First-principles data

Calculations on beta-Cu<sub>2</sub>HgI<sub>4</sub> (-1.2% biaxial strain in the (100) plane) with MACE-MPA-0 (machine-learned potential) yield a volume of 35.0 Å³ per atom. In the lab, unstrained Cu2HgI4 (I-42m) shows a volume of 32.45 Å³/atom (diffraction). With DFT-PBEsol, we obtain for Li<sub>2</sub>Sn in Fm-3m a D(E) averaged from about 0.2 eV below to about 0.2 eV above E<sub>F</sub> of 0.646 states/eV per atom, a Fermi-surface average of v<sub>F</sub> of 6.537 10⁵ m/s, a polarization-averaged intraband plasma energy of 5.782 eV and a ⟨ρλ⟩ (orientational average) of 10.18 10⁻¹⁶ Ω m². With LAK, we obtain for InCu<sub>3</sub>O<sub>2</sub> in Cmme a D(E) averaged from about 0.4 eV below to about 0.4 eV above E<sub>F</sub> of 0.206 states/eV per atom. With rev-vdW-DF2, we obtain for CdPbPCl in P3m1 a lattice constant a of 3.419 Å, a c-axis lattice parameter of 20.03 Å, a ρ of 6.320 g/cm^3 and an average nearest-neighbor distance of 2.816 Å.